When Ba3HfSn2O9 [P4/mmm] (ε_biax = -1% in the (001) plane) is calculated with HSE06@PBE, the calculated band-gap energy is 3.26 eV. We ran DFT-LDA on BaSrSnTiO6 [Pmmm] and found that its calculated band-gap energy is 2.60 eV. We ran r2SCAN meta-GGA on cubic perovskite KZnF3 [Pm-3m] (-2.4% uniaxial deformation along [001]) and found that its calculated band-gap energy is 4.57 eV. When Hg3ZnCdSeTe4 [Cm] (ε_biax = +0.8% in the (010) plane) is calculated with DFT (PBE), the calculated band-gap energy is 0.00 eV. We ran TPSS on EuLuCl6 [P-6] and found that its calculated band-gap energy is 0.00 eV. We ran PBE+D3(BJ) on Zn2SnGeO6 [R3] and found that its calculated band-gap energy is 1.51 eV. When Na2AgSn [P6_3/mmc] is calculated with DFT (PBE), the calculated band-gap energy is 0.00 eV. We ran DFT (PBE) on KLaTi2O6 [I-42m] (+2% uniaxial strain along [001]) and found that its calculated band-gap energy is 2.07 eV. When Pb2ZrTiO6 [P4mm] is calculated with HSE06 hybrid DFT, the calculated band-gap energy is 3.73 eV. When PbSiC2 [P6_3mc] is calculated with PBEsol0, the calculated band-gap energy is 2.35 eV. We ran PBEsol0 on GaTaCl8 [P2] (using the InTaCl8 cell parameters) and found that its calculated band-gap energy is 4.66 eV. We ran HSE06 hybrid DFT on TiPtSe2Te2 [P-3m1] (pressure: 3 GPa) and found that its calculated band-gap energy is 0.00 eV. We ran DFT (PBEsol) on Ca6SnSiN2 [Fm-3m] and found that its calculated band-gap energy is 0.00 eV. We ran PBE+D3(BJ) on HfCl4 [P2/c] and found that its calculated band-gap energy is 3.86 eV. When zinc-blende SiGe [F-43m] (ε_biax = +1.2% in the (110) plane) is calculated with GW (G0W0 from PBEsol), the calculated band-gap energy is 0.88 eV. When Si0.5Ge0.5 (alloy, amorphous) is measured, the optical gap is 1.45 eV (film, hydrogenated a-Si,Ge:H, about 50 at.% Ge, glow discharge, Tauc plot). We ran DFT (PBEsol) on LiNb2O5 [Cmmm] and found that its calculated band-gap energy is 0.00 eV. When GeBiInTe4 [P2] is calculated with HSE06 hybrid DFT, the calculated band-gap energy is 0.00 eV. We ran DFT (PBE) on Pb3Sn2Se2Te3 [I4mm] (uniaxial ε_[110] = +3%, ε_⊥ = 0) (remark: doubtful: the k-points may have missed a band edge, or a crossing of bands) and found that its calculated band-gap energy is 0.33 eV. When NiO [P4_2/mmc] (+1% uniaxial deformation along [100]) is calculated with DFT (PBEsol), the calculated band-gap energy is 0.00 eV. As measured, unstrained NiO (rocksalt (cubic), Fm-3m) has a band gap of 4.3 eV. When K2NaCl3 [P-3m1] (ordering with P-3m1 symmetry, 33% of pairs unlike) is calculated with HSE06@PBE, the calculated band-gap energy is 6.23 eV. When CdZnW2O8 [P2] (uniaxial ε_[100] = +2.4%, ε_⊥ = 0) is calculated with PBE0@PBE, the calculated band-gap energy is 5.44 eV. We ran MS2 on InGa3N4 [Pm] and found that its calculated band-gap energy is 0.81 eV. Measurements on In0.25Ga0.75N (alloy, wurtzite, P63mc) find a band gap of 2.71 eV (film, spectroscopic ellipsometry). When HfNi2Si2 [I4/mmm] (ε_biax = +1.2% in the (001) plane) is calculated with PBE+SOC, the calculated band-gap energy is 0.00 eV. When Ti2NbMoAl12 [Pmmm] (ε_biax = -1.5% in the (100) plane) is calculated with PW91, the calculated band-gap energy is 0.00 eV.